DFT results

Formula & Space group & Theory & Atomic volume [A^3/atom] & expt. \\
\hline
fluorite-type AuGa2 & - & GGA-PBEsol & 19.0 & volume = 18.57 Å³/atom (diffraction) \\
rutile vanadium(IV) oxide & P4_2/mnm, tetragonal & DFT-LDA & 9.3 & volume = 9.77 Å³/atom (diffraction) \\
monoclinic ordered In0.8Ga0.2As & Cm, monoclinic & PET-OMAD-S+D3(BJ) (machine-learned potential) & 26.3 & - \\
Al2PSb & Pmn21 & PET-OMAD-S+D3(BJ) (machine-learned potential) & 23.6 & - \\